Computed values

1. CO2 (carbon dioxide) (Pa-3), at 1.5 GPa: HSEsol theoretical E_g^dir 8.628 eV
2. TeSbCl (P3m1): HSE06+D3 theoretical E_g^dir 1.650 eV, Hill-averaged shear modulus G_H 11.98 GPa, VRH Young's modulus 29.78 GPa, c11 59.73 GPa, c12 14.48 GPa, c13 8.16 GPa
3. MnCoGe (Pnma), +1.12% shear strain between [100] and [001]: GGA-PBEsol total magnetic moment per atom 1.21 μB/atom [expt.: unstrained MnCoGe (orthorhombic TiNiSi-type, Pnma): saturation moment per atom = 1.287 μB (literature measurement)]
4. Ti-Sn compound Ti3Sn (Pm-3m): DFT-LDA B_0 131 GPa
5. In4NAsBi2 (P3m1), on the lattice of In4NAsSb2: r²SCAN ⟨d_NN⟩ 2.517 Å, avg. NN distance at the Bi site (4 neighbors) 2.820 Å
6. SbScSeTe2 (R3m): DFT-LDA average volume per atom 27.4 Å³/atom
7. Ti-Co-Ni-Al compound Ti2Co3NiAl10 (Amm2), +1.6% uniaxial strain along [010], other dimensions held: MACE-MPA-0 (machine-learned potential) E_strain 2.498 meV atom⁻¹, uniaxial normal stress (compression negative) 3.527 GPa
8. magnesium lead sulfide (MgPb3S4) (C2/m), +2% biaxial strain in the (001) plane, other dimensions held: DFT-LDA hole conductivity effective mass (directional harmonic mean) 0.246 m0